HSE06@PBE predicts that In2Al8P5Sb5 (No. 8) (+4.5% uniaxial deformation along [010]) has a theoretical energy gap of 1.25 eV.
DFT-LDA gives Al4Se3S (No. 156) an average electron effective mass of 0.69 m_0.
PBE+D3(BJ) gives CsCl-type CsBr (Pm-3m) an average electron effective mass of 0.31 m_0.
MACE-MPA-0 (machine-learned potential) gives Ti2WNiSi4 (No. 6) (-3% biaxial (100) strain at constant perpendicular cell length) a strain energy per atom of 29.67 meV per atom and an average in-plane stress (σxx + σyy)/2 (tensile > 0) of -12.24 GPa.
r2SCAN meta-GGA predicts that zinc-blende ZnTe (under 3 GPa pressure) has a mean atomic volume of 27.1 Å^3/atom. Experiment gives ZnTe (F-43m) at ambient pressure a volume of 28.22 Å³/atom (diffraction).
r2SCAN meta-GGA predicts that hcp Ag (P63/mmc) has a mean atomic volume of 17.4 Å^3/atom. As measured, it has a volume of 17.81 Å³/atom (diffraction).
GGA-PBEsol predicts that CuAl2-type FeSn2 (ferromagnetic configuration) has a lattice constant a of 6.434 Å, a cell length c of 5.253 Å, a density ρ of 8.958 g/cm³ and an average nearest-neighbor distance of 2.705 Å. When FeSn2 (CuAl2 type (C16), I4/mcm) is measured, a = 6.52, c = 5.31 Å.
GGA-PBEsol gives BaAg2Ga (No. 166) (+1.5% biaxial (0001) strain at constant perpendicular cell length) an average nearest-neighbor distance of 2.865 Å, a shortest Ag–neighbor distance in the first coordination shell of 2.717 Å and a first-shell Ag bond distance (max.) of 2.835 Å.
optB88-vdW gives TiGe2O6 (No. 5) (-3% uniaxial deformation along [001]) a theoretical Eg^dir of 4.182 eV.
PET-OMAD-S (machine-learned potential) predicts that InGaO3 (No. 8) (-1.5% uniaxial deformation along [010]) has a strain energy per atom of 1.913 meV per atom and a uniaxial stress (tension positive) of -3.385 GPa.
r2SCAN meta-GGA predicts that B2 RuAl (No. 221) has a mean atomic volume of 13.3 Å^3/atom. In experiments on it, the volume is 13.39 Å³/atom (diffraction).
r2SCAN meta-GGA gives Cs2AgBiF6 (No. 225) an average electron effective mass of 0.74 m_0.
r2SCAN+rVV10 gives CrN (I4/mmm) (remark: doubtful) a mean density of states in a window of roughly ±0.4 eV centred on EF of 0.098 states/eV per atom.
LAK predicts that W3MoSe8 (No. 194) (remark: doubtful: it includes the strain energy of another functional's geometry) has a formation energy of -0.51 eV/atom.
PET-OMAD-S (machine-learned potential) gives Zr2NbO6 (No. 164) (under biaxial strain of +3% in the (0001) plane) a strain energy per atom of 15.52 meV per atom and an average in-plane stress (σxx + σyy)/2 (tensile > 0) of 7.785 GPa.
vdW-DF predicts that MgCdGe2P4 (No. 82) (+2.4% biaxial (001) strain at constant perpendicular cell length) has a hole effective mass mh* harmonically averaged over directions of 0.226 m_0.
GGA-PBEsol gives InN (F-43m) a S-wave velocity of the polycrystalline material of 2.767 km s⁻¹ and a Debye characteristic temperature from elastic data of 370.9 K. Experiment gives InN (wurtzite, P63mc) a Debye temperature of 660 K (calorimetric, calorimetry).
r2SCAN meta-GGA gives NaLiFeF5 (No. 2) a maximum spin magnetic moment on a single atom of 4.280 Bohr magnetons.
r2SCAN meta-GGA predicts that AlB2 (No. 191) has a lowest ω_opt(Γ) (< 0 if imaginary) of 303.9 cm-1.
GGA-PBEsol predicts that LaAsP2 (C2/m) (+3% biaxial strain in the (010) plane) has a mean density of states in a window of roughly ±0.2 eV centred on EF of 0.438 states/eV per atom, a strain energy per atom of 16.49 meV per atom and an average in-plane stress (σxx + σyy)/2 (tensile > 0) of 4.162 GPa.
GGA-PBE gives Lu3GaO6 (No. 146) (at the lattice parameters of In3GaO6) (remark: doubtful) a hole effective mass mh* harmonically averaged over directions of 2.422 m_0.
PBE+D3(BJ) gives ZrSSe (No. 12) (at the lattice parameters of SnSSe) an average nearest-neighbor distance of 2.603 Å and an average distance from the Zr site to its 6 nearest neighbors of 2.637 Å.
PET-OMat-S (machine-learned potential) predicts that calcite-type AlBO3 (No. 167) has a compression modulus of 200 GPa. Experimentally, it has a bulk modulus of 207.2 GPa (synchrotron powder XRD in a diamond anvil cell at room temperature).
GGA-PBEsol gives a sheet of Sn3PbO4 (-1.6% uniaxial strain in its plane, at right angles to a shortest lattice vector) a strain energy per atom of 2.201 meV per atom and a uniaxial stress (tension positive) of -1.212 N/m.